| formula | symmetry | case | functional | remark | result | observed |
|---|---|---|---|---|---|---|
| paraelectric BaAl$_2$O$_4$ | - | - | SevenNet-0+D3(BJ) (machine-learned potential) | - | average volume per atom 15.1 Å3/atom | volume 14.88 Å³/atom (diffraction) |
| Bi4SSeTe | P21/m | - | SCAN+rVV10 | doubtful: it includes the strain energy of another functional's geometry | E$_{form}$ -0.18 eV atom⁻¹ | - |
| tetragonal Sc$_5$PSe$_4$ (100) surface | I4/m | film thickness 12.8 Å | HSE | - | work function Φ 2.82 eV | - |
| tetragonal TaCo$_2$Al$_5$ | I4/mmm | neutral vacancy on the tantalum sublattice, 40-atom cell, chemical potentials of the pure elements | r²SCAN | - | E$_f$ 1.62 eV | - |